crystal  symmetry  system  functional  result  experimental value
alpha-zirconium  -  -  LDA  atomic volume 21.7 A^3/atom  volume 23.28 Å³/atom (diffraction)
CuC2N2Se2  -  isolated sheet  AM05  E_form 0.48 eV per atom  -
orthorhombic Ti2NbHfSi4  Pmmm, #47  pressurized to 10 GPa  LAK  electronic density of states near the Fermi level (within about 0.2 eV) 0.450 states/eV per atom  -
trigonal Mg3Hg3SeTe5  P3m1, #156  -  r²SCAN  E_form -0.65 eV per atom  -